First-principles data

VNb2TaO8 (space group Cmm2), biaxially strained by -1% in the (001) plane | DFT-r2SCAN | magnetization M: 0.33 μB/atom
PbSTe, sheet, on the lattice of SnSTe | DFT-PBEsol | near-Fermi-level density of states (DOS, window half-width ≈ 0.2 eV): 1.064 states/eV per atom
wurtzite BeO (space group P63mc), -1.5% uniaxial strain along [0001] | GW (G0W0 from PBE) | computed lowest direct band-gap energy E_dir: 10.37 eV; vs experimental value: unstrained BeO (wurtzite, P63mc): band gap 10.6 eV
IrNi3Si4 (space group R3) | DFT-PBEsol | near-Fermi-level density of states (DOS, window half-width ≈ 0.2 eV): 0.286 states/eV per atom